Calculated properties

With DFT (PBEsol), we obtain for AlCd2CuS4 (space group I-4) a hole mass (harmonic mean over directions) of 0.446 m_e, a shear modulus (Hill average) of 24.82 GPa, a Young's modulus (Hill average) of 66.99 GPa, an elastic constant C11 of 96.04 GPa and an elastic constant C12 of 65.13 GPa.
With EAM (force field), we obtain for Ag2AlTi (space group Cmcm) (remark: doubtful: it relaxed to a cell whose proportions differ from the given one's by over 8%) a transverse speed of sound in a polycrystal of 1.987 km/s and an elastic Debye temperature of 257.6 K.
Calculations on Bi4Te3S3 (space group Pmn21) (+2.25% shear strain between [010] and [100]) with DFT-LDA yield a calculated smallest direct gap of 0.662 eV. Measurements on unstrained Bi2Te1.5S1.5 (alloy, R-3m) find a band gap of 0.2 eV (ARPES at 10-80 K).
Calculations on Ga2YLaSi2 (space group P-3m1) (lattice parameters set to LaYGa2Al2 values) with DFT (PBEsol) yield a resistivity at 300 K of 42 μΩ cm.
With EV93, we obtain for CdHe2HfF6 (space group Fm-3m) an electron effective mass of 0.80 m_e.
Calculations on TaZnN2 (space group I41/amd) with DFT (PBEsol) yield a formation energy of -0.6 eV/atom.
With DFT (PBEsol), we obtain for Zn3YSb3 (space group P63/mmc) a volume of 25 Å³/atom.
Calculations on In4Sc3Lu (space group I4/mmm) with optB88-vdW (remark: doubtful: it includes the strain energy of another functional's geometry) yield a formation energy of -0.4 eV/atom.
With PET-OMAD-S+D3(BJ) (machine-learned potential), we obtain for BeZnTe2 (space group P3m1) a volume of 24 Å³/atom.
Calculations on Al3GaN2P2 (space group Pm) (uniaxially strained by +4.5% along [001], zero transverse strain) with DFT (PBEsol) yield an energy relative to the unstrained cell of 18.36 meV/atom and a uniaxial stress, positive in tension of 8.767 GPa.
With DFT (PBEsol), we obtain for Na2ClBr (space group P4/mmm) a static dielectric constant of 7.
Calculations on Ba2ScAsO6 (space group Fm-3m) with SevenNet-0 (machine-learned potential) yield a shear modulus (Hill average) of 84.52 GPa, a Young's modulus (Hill average) of 211.7 GPa, an elastic constant C11 of 232.5 GPa, an elastic constant C12 of 97.49 GPa, an elastic constant C44 of 98.24 GPa and a Poisson's ratio (Hill average) of 0.252.
Calculations on CdCu2Zn2Se5 (space group R3m) with SevenNet-l3i5 (machine-learned potential) yield a lowest optical phonon at the zone centre (negative if imaginary) of 19.32 cm⁻¹.
With HISS, we obtain for cubic LuH2 a lowest optical phonon at the zone centre (negative if imaginary) of 995.9 cm⁻¹.
With DFT (PBEsol), we obtain for Ga2O3 (space group Pbcn) (uniaxial strain ∥ [001]: +2%) a volume of 10 Å³/atom. In the lab, unstrained Ga2O3 (C2/m) shows a volume of 10.44 Å³/atom (273 K, diffraction).
With DFT (PBEsol), we obtain for YLiRb2Cl6 (space group Fm-3m) (remark: without LO-TO splitting) a highest zone-center phonon of 295 cm-1.
With HISS+SOC, we obtain for Lu4Sr3O9 (space group R32) (lattice parameters set to Ba3Lu4O9 values) a calculated band gap of 5.2 eV.
Calculations on ZnRh5 (space group P4/mmm) (+0.8% isotropic strain within the (001) plane) with HSE06 hybrid DFT yield a calculated band gap of 0.0 eV.
With r²SCAN0, we obtain for Rb2SnF2Cl4 (space group C2/m) (on the lattice of Rb2GeF2Cl4) a calculated smallest direct gap of 6.013 eV.
With DFT (PBEsol), we obtain for Cu4Zn5 (space group I4/mmm) (lattice parameters set to Au5Cu4 values) (remark: without LO-TO splitting) a highest zone-center phonon of 144 cm-1.
Calculations on PtNiRu2O8 (space group Immm) (lattice parameters set to Ru2PdPtO8 values) with r2SCAN meta-GGA yield a magnetic moment of 0.1 μB/atom.
With r²SCAN+SOC, we obtain for Mo5Cu (space group Cmmm) (lattice parameters set to TiMo5 values) a density of states within about 0.2 eV of the Fermi level of 1.085 states/eV per atom.
Calculations on Ti2NiGa (space group P4/mmm) with HSE06 hybrid DFT yield a calculated band gap of 0.0 eV.
Calculations on Sc4CSe3 (space group Cmmm) with r²SCAN+D3(BJ) yield a volume of 18 Å³/atom.
Calculations on CuTiZr2 (space group P4/mmm) with SevenNet-0 (machine-learned potential) (remark: doubtful: it relaxed to a cell whose proportions differ from the given one's by over 8%) yield a formation energy of -0.1 eV/atom.
With PET-OMat-S (machine-learned potential), we obtain for L12-ordered Pt3Cr (+1.5% equibiaxial strain in (001), other strain components zero) an energy relative to the unstrained cell of 9.083 meV/atom and a mean in-plane stress, positive in tension of 6.271 GPa.
Calculations on Ir3PtCu4 (space group P4/mmm) (on the lattice of Ir3PtAl4) with WC yield a density of states within about 0.2 eV of the Fermi level of 1.636 states/eV per atom.
Calculations on InAl3N4 (space group Amm2) (-1.6% uniaxial strain along [100]) with PBEsol on HSE06 bands+SOC yield an electron mobility at 300 K (mean over directions) of 1002 cm²/(V s), an electron mobility at 300 K (along the stress) of 880.2 cm²/(V s), an electron mobility at 300 K (across the stress, on average) of 1063 cm²/(V s), a hole mobility at 300 K (mean over directions) of 75.78 cm²/(V s), a hole mobility at 300 K (along the stress) of 173.1 cm²/(V s) and a hole mobility at 300 K (across the stress, on average) of 27.13 cm²/(V s).
With DFT-LDA, we obtain for ZnMgO2 (space group P4/mmm) a calculated band gap of 1.6 eV. In the lab, ZnMgO2 (alloy, P63mc) shows a band gap of 4.5 eV (film).
With r2SCAN meta-GGA, we obtain for PbO (space group Imm2) (+1.6% isotropic strain within the (001) plane) a lattice constant a of 3.629 Å, a lattice constant b of 14.09 Å, a lattice constant c of 4.728 Å, a density of 9.199 g/cm³, a mean distance to the nearest neighbour of 2.280 Å and a shortest distance from Pb to its first shell of neighbours of 2.258 Å. In the lab, unstrained PbO (litharge, tetragonal, P4/nmm) shows a density of 9.334 g/cm³ (X-ray).
Calculations on CuNi5 (space group P4/mmm) with HSE06 hybrid DFT yield a lowest optical phonon at the zone centre (negative if imaginary) of 102.8 cm⁻¹.
Calculations on LaPtBiO6 (space group P312) with HISS yield an elastic Debye temperature of 367.0 K.